r2SCAN0 gives monoclinic Sc4AlGaN6(010) (C2/m, #12) (film 9.2 angstroms in thickness) a conduction band minimum below the vacuum level of 1.4 eV.
SevenNet-l3i5 (machine-learned potential) gives triclinic HfTiTa4Nb2C8 (P-1, #2) a transverse wave speed c_T in a polycrystalline solid of 3.849 km s⁻¹ and a Debye temperature Θ_D from the average sound velocity of 567.1 K.
GGA-PBEsol gives trigonal Zn2SeTe (P3m1, #156) a unit-cell parameter a of 4.135 Å, a unit-cell edge length c of 6.796 Å, a mass density of 5.566 g/cm^3, a mean nearest-neighbor separation of 2.492 Å and a minimum interatomic distance of 2.442 Å.
GGA-PBEsol predicts that the (11-20) surface of PdTeSe (P3m1) (5.9 Å film) has a surface energy σ of 0.7 J/m².
GGA-PBEsol gives the Vac_N (q = 0) defect (site 6 of 6) in monoclinic Ta5NbN6 (Pm, #6) (24-atom cell, chemical potentials of the pure elements) a ΔE_f of 3.5 eV.
GGA-PBEsol gives hexagonal TiSiC2 (P63mc, #186) (remark: doubtful: it includes the strain energy of another functional's geometry) a ΔH_f of -0.1 eV/atom.
rev-vdW-DF2 predicts that a sheet of InGaSSe (Cm) (2 layers) has a calculated bandgap of 1.2 eV.
HSE06 predicts that a free-standing 2D crystal of orthorhombic silicon diphosphide (Pbam, #55) (layer count 3) has a VBM depth below vacuum of 5.5 eV.
r²SCAN gives TaNbMo2As8 (P1) a volume of 18 Å^3/atom.
RPBE gives monoclinic PtAu3(010) (C2/m, #12) (film 4.3 angstroms in thickness) a near-Fermi-level density of states (DOS, window half-width ≈ 0.2 eV) of 0.494 states/eV per atom.
LDA gives tetragonal TaNiAl2(100) (I-4m2, #119) (film 7.5 angstroms in thickness) a surface energy σ of 2.1 J/m².
PET-OMat-S+D3(BJ) (machine-learned potential) predicts that Zr3Si2GeN8 (C2) has a volume of 12 Å^3/atom.
LAK predicts that a free-standing 2D crystal of rhombohedral B2CSe (R3m, #160) (1-layer) has a hole conductivity effective mass (directional harmonic mean) of 0.244 m_e.
GGA-PBE predicts that monoclinic TiWGe2Si2(100) (C2, #5) (film 8.3 angstroms in thickness) has a calculated bandgap of 0.0 eV.
GGA-PBEsol predicts that orthorhombic Ni2GeSi(010) (Pmc21, #26) (film 11.3 angstroms in thickness) has a near-Fermi-level density of states (DOS, window half-width ≈ 0.2 eV) of 0.484 states/eV per atom.
LDA predicts that the Vac_In (q = 0) defect (site 2 of 3) in trigonal In3GaN4 (P3m1, #156) (32-atom cell, chemical potentials of the pure elements) (remark: doubtful: it includes the strain energy of another functional's geometry) has a ΔE_f of 6.6 eV.
AM05 gives the Vac_Hf (q = 0) defect in monoclinic hafnia (simulation box of 24 atoms) a total magnetic moment per cell of 4 μ_B and a largest local magnetic moment (spin contribution) of 0.835 μ_B.
GGA-PBEsol predicts that trigonal AgInSn(11-20) (P3m1, #156) (film 8.5 angstroms in thickness) has a work function Φ of 4.1 eV.
GGA-PBE gives trigonal Al3PAs2(11-20) (P3m1, #156) (film 7.9 angstroms in thickness) a VBM depth below vacuum of 5.5 eV.
PBE+D3(BJ) predicts that trigonal In2BPSb2(11-20) (P3m1, #156) (film 6.3 angstroms in thickness) has a work function Φ of 4.1 eV.
LDA gives the Al_Nb defect in hexagonal WNbO4 (P-6m2, #187) (1 out of 4) (remark: doubtful: it includes the strain energy of another functional's geometry) an energy of substitution of 1.2 eV.
GGA-PBE predicts that the Cu_Zn defect (site 1 of 5) in trigonal MgZn5O6 (P3m1, #156) (1 out of 15) has a unit-cell parameter a of 3.290 Å, a unit-cell edge length c of 15.81 Å, an average of the 4 shortest interatomic distances from the doping site of 2.012 Å and an atomic volume change ΔΩ/Ω_0 of -0.139 %.
PBEsol+D3(BJ) predicts that a sheet of SbPO4 (P21/m) (2 layers) has a conduction band minimum below the vacuum level of 2.3 eV.
GGA-PBE gives a neutral Hf-on-Ge antisite (site 1 of 2) in HfZrGe2O8 (I-4) (24-atom cell) an avg. 1NN radial relaxation around the defect (+ outward, − inward) of 0.173 Å and a maximum displacement of a host atom from its unrelaxed position of 0.178 Å.
Measurements on Ag0.5Au0.5 (alloy, Fm-3m) find a formation enthalpy of -0.95 kcal/mol (solid solution). GGA-PBE predicts that L1₀-ordered AuAg has a ΔH_f of -0.1 eV/atom.
GGA-PBEsol predicts that trigonal Ni2Ga3(0001) (P-3m1, #164) (film 14.8 angstroms in thickness) has a work function Φ of 4.5 eV.
rVV10 predicts that a sheet of Bi4S3Se3 (Pm) (1 layer) has a cleavage energy of 0.6 J/m².
SevenNet-l3i5 (machine-learned potential) gives the F_i (q = 0) defect in tetragonal potassium tetrafluoroaluminate (P4/mbm, #127) (24-atom cell, chemical potentials of the pure elements) a ΔE_f of 1.0 eV.
GGA-PBEsol gives 3C-silicon carbide(110) (H-terminated 12.3 Å slab) a VBM depth below vacuum of 5.1 eV.
Experimentally, In0.25Ga0.75N (alloy, wurtzite, P63mc) has a band gap of 2.71 eV (film, spectroscopic ellipsometry). GGA-PBE predicts that monoclinic Ga3InN4(010) (Cm, #8) (film 6.6 angstroms in thickness) has a calculated direct gap E_g,dir of 1.224 eV.
WC gives orthorhombic Ge3Si3N8 (Imm2, #44) a calculated width of the largest electronic gap close to E_F of 2.057 eV and a calculated E_gap (HOMO-LUMO) of 2.057 eV.
When TiO2 (rutile, P42/mnm) is measured, the electron affinity is 4 eV. SCAN predicts that the (001) surface of TiO2 (Pnma) (4.5 Å film) has a conduction band minimum below the vacuum level of 4.2 eV.